DFT results

[Boltzmann equation in r2SCAN+U] triclinic V₂Si₂O₇ in P1̄ (remark: without scattering by spins): ratio of κph along the most conductive direction to that along the least conductive (300 K, Boltzmann equation, r²SCAN+U) = 1.04, smallest principal value of the lattice thermal conductivity tensor at room temperature from the Boltzmann transport equation with r²SCAN+U = 7.25 W m-1 K-1, mean phonon thermal conductivity κph at room temperature calculated using r2SCAN with a Hubbard U correction = 7.40 W m-1 K-1
[Meep, on r2SCAN+U with the gap of HSE06] monoclinic LiCrGe₂O₆ in C2/c: extinction ratio of the wire-grid polariser at a wavelength of 193 nm = 6.4 dB, transmission of the wire grid at 193 nm = 66 %
[r2SCAN] orthorhombic Ag₂SiO₃ in Cmc2₁: volume per atom = 13.4 A^3/atom; vs expt.: Ag2SiO3 (P212121): volume = 13.35 Å³/atom (diffraction)
[r2SCAN] tetragonal Zn₄O₃Te in I4̄2m: density = 6.09 g cm⁻³, ΔE vs. competing phases = 218 meV atom⁻¹, atomisation energy per atom = 3.21 eV per atom
[r2SCAN+rVV10] zinc-blende CdSe in F4̄3m: volume per atom = 28.4 A^3/atom; vs expt.: CdSe (P63mc): volume = 28.05 Å³/atom (diffraction)
[r2SCAN+U] triclinic Au₁₁V₆O₂₆ in P1̄: volume per atom = 14.6 A^3/atom
[TASK] Mg2ZnTe3 in Cc: calculated bandgap = 3.79 eV
[r2SCAN+rVV10] monoclinic AgCdInSe₃ in Cm: volume per atom = 27.9 A^3/atom
[PBEsol] tetragonal Ga₄Te (121) in I4/m: work function Φ = 4.43 eV
[the Bethe-Salpeter equation (on r2SCAN's bands)] hexagonal Ag₃Ta₇O₁₉ in P6₃/m: Bethe-Salpeter binding energy Eb of the first singlet exciton = 0.294 eV, E(S1) − E(T1) = 11.4 meV, energy difference ΔE between the first non-dark singlet state and the lowest singlet state = 0.000 meV, energy of the first bright exciton relative to the lowest singlet exciton = 212 meV
[r2SCAN] orthorhombic HfZrN in Pmn2₁: formation energy per atom = -1.38 eV per atom
[r2SCAN] Co2Si-type Sr₂Ge: maximum acousto-optic figure of merit M2 for longitudinal waves = 51.10 10⁻¹⁵ s³/kg, largest Brillouin scattering figure of merit n⁷p²/ρv = 1713.5 10⁻⁹ m² s/kg, pressure dependence of the mean index of refraction d⟨n⟩/dP = -13.57 10⁻³ per GPa, max. stress optical coefficient (SOC) = 40.29 per TPa